Simulation summary

## cubic caesium tin chloride [Pm3̄m, cubic]
HSE06 results
theoretical E_g (direct): 1.30 eV
expt.: band gap = 2.83 eV (cubic perovskite, powder, 300 K, UV-visible diffuse reflectance)